Computed values

At the GLLB-SC level, Li2BiNbO6 (space group R3, rhombohedral) (under uniaxial strain of +0.5% in the [0001] direction) shows an effective mass of electrons of 0.72 m₀.
According to MACE-MPA-0 (machine-learned potential), BVC2 (space group R3m, rhombohedral) has an elastic tensor component C11 of 283.0 GPa, an elastic tensor component C12 of 128.8 GPa, an elastic tensor component C13 of 100.4 GPa, an elastic tensor component C33 of 321.4 GPa and an elastic tensor component C44 of -22.89 GPa.
At the DFT-PBEsol level, AuCuCd2Si2 (space group F222, orthorhombic) shows a formation enthalpy of 0.16 eV per atom.
According to PET-OMat-S (machine-learned potential), TiMoNi4 (space group F-43m, cubic) has an atomic volume of 12.4 Å^3/atom.
According to GW (G₀W₀@PBE), Al3BN4 (space group P3m1) has a theoretical band gap of 6.06 eV.
When unstrained GaN (wurtzite, P63mc) is measured, the electron mass is 0.2 m_e (300 K). At the DFT-r2SCAN level, wurtzite GaN ((0001) plane strained biaxially by -1%) shows an effective mass of electrons of 0.19 m₀.
According to DFT-PBE, Ta6CAsN4 (space group Pm, monoclinic) (under uniaxial strain of +1% in the [100] direction) has an atomic volume of 13.0 Å^3/atom.
Experimentally, AlSb (zincblende, F-43m) has a smallest direct gap of 2.2 eV (300 K). At the mBJ level, wurtzite AlSb shows a theoretical minimum direct band gap of 1.560 eV.
In the lab, AgCl (phase not stated) shows a smallest direct gap of 5.46 eV (4.2 K, exciton peak plus binding energy, optical absorption). At the DFT-HSE06 level, AgCl (space group P63mc) shows a theoretical minimum direct band gap of 2.784 eV.
When KGaF4 (Pnma) is measured, the volume is 14.56 Å³/atom (diffraction). According to revPBE, KGaF4 (space group I-4m2) has an atomic volume of 19.4 Å^3/atom.
At the DFT-PBEsol level, AlInO3 (space group R-3, rhombohedral) shows a frequency of the lowest Γ-point optical mode (negative values denote imaginary frequencies) of 143.2 cm-1, an average high-frequency dielectric constant of 4.133, a zero-frequency electronic refractive index (directional average) of 2.033 and a signed birefringence (nε − nω) of 0.020.
According to DFT-PBE, TiOs (space group Pm-3m, cubic) (at the lattice parameters of HfOs) has an electronic density of states near the Fermi level (within about 0.2 eV) of 0.221 states/eV per atom.
According to DFT-PBE, TiMn2 (space group P6_3/mmc, hexagonal) ((0001) plane strained biaxially by -1%) has an electronic density of states near the Fermi level (within about 0.4 eV) of 1.307 states/eV per atom, a ΔE vs. the undeformed cell of 2.801 meV per atom and a mean in-plane normal stress in the tension-positive convention of -3.588 GPa.
According to DFT (LDA), SrSnS3 (space group Pnma, orthorhombic) (remark: doubtful: it includes the strain energy of another functional's geometry) has a formation enthalpy of -1.25 eV per atom.
At the rev-vdW-DF2 level, HfNb2N3 (space group P2/m, monoclinic) (at a pressure of 15 GPa) shows a theoretical band gap of 0.00 eV.
According to rev-vdW-DF2, a 2D form of CaH4ZnO4 (biaxially strained in plane by -1%) (remark: doubtful) has a harmonic mean of the directional hole effective masses of 1.255 m₀.
According to DFT (LDA), La3BiAl2O9 (space group P4/mmm, tetragonal) (remark: doubtful: it includes the strain energy of another functional's geometry) has a formation enthalpy of -2.95 eV per atom.
At the PET-OMat-S (machine-learned potential) level, Cu2GaInSe4 (space group I-4, tetragonal) (+2.4% (001) biaxial strain, out-of-plane dimension fixed) shows a ΔE vs. the undeformed cell of 9.839 meV per atom and a mean in-plane normal stress in the tension-positive convention of 2.607 GPa.
At the DFT-PBE level, Na2Li3F5 (space group I4/mmm, tetragonal) (+3% (001) biaxial strain, out-of-plane dimension fixed) shows an effective mass of electrons of 0.76 m₀.
According to DFT-PBEsol, MnGa2O4 (space group Fd-3m) (+3% uniaxial strain along [110]) has a mass density of 5.668 g/cc, an average nearest-neighbour interatomic distance of 1.996 Å, a shortest center-to-vertex distance in the Mn coordination polyhedron of 2.019 Å, a distance from manganese to the furthest atom in its first coordination sphere of 2.029 Å and a strain averaged over the two transverse directions of -1.013 %.
According to DFT-PBE, ZrPtSi (space group Pnma, orthorhombic) has a Hill shear modulus of 101.7 GPa and an E_VRH of 257.5 GPa.
According to DFT-PBE, ScAl3O6 (space group Cm, monoclinic) has a Sc-site bond length averaged over the 4 nearest neighbours of 2.003 Å.
In the lab, CdO (Fm-3m) shows an optical gap of 2.5 eV (direct). At the SCAN level, monteponite (CdO) shows a theoretical band gap of 0.00 eV.
According to MACE-MPA-0 (machine-learned potential), Si3GeSn2 (space group Imm2) has a θD^el of 295.4 K.
According to LAK, Hf2ZrNbSi4 (space group Pmm2, orthorhombic) (remark: doubtful: it includes the strain energy of another functional's geometry) has a formation enthalpy of -0.36 eV per atom.
According to DFT-PBE, wurtzite LiCl (+1.6% [0001] uniaxial strain, lateral dimensions fixed) has a ΔE vs. the undeformed cell of 0.445 meV per atom and a stress along the uniaxial loading direction (positive for tension) of 0.600 GPa.
According to r2SCAN+D4, LaAu3SiAl (space group P2/m, monoclinic) (under uniaxial strain of -4.5% in the [100] direction) has an electronic density of states near the Fermi level (within about 0.2 eV) of 0.351 states/eV per atom.
According to DFT-PBE, CoZrSi2 (space group Pmn2_1, orthorhombic) has a formation enthalpy of -0.66 eV per atom.
According to DFT-r2SCAN, Sc2Y2AlN5 (space group C2/m) has an effective mass of electrons of 0.28 m₀.
According to PBE+D3(BJ), WSSe (space group R3m, rhombohedral) (at a pressure of 1 GPa) has a frequency of the lowest Γ-point optical mode (negative values denote imaginary frequencies) of 203.2 cm-1.
According to TPSS, TlScTe2 (space group R-3m, rhombohedral) (remark: doubtful: the gap is so narrow that the bands may be crossed or inverted) has a theoretical minimum direct band gap of 0.565 eV.
In the lab, BaSe (Fm-3m) shows a band gap of 3.42 eV (NaCl structure, 2 K, indirect, X-Gamma). At the HSE06@PBE level, rock-salt BaSe (space group Fm-3m, cubic) shows a theoretical band gap of 2.71 eV.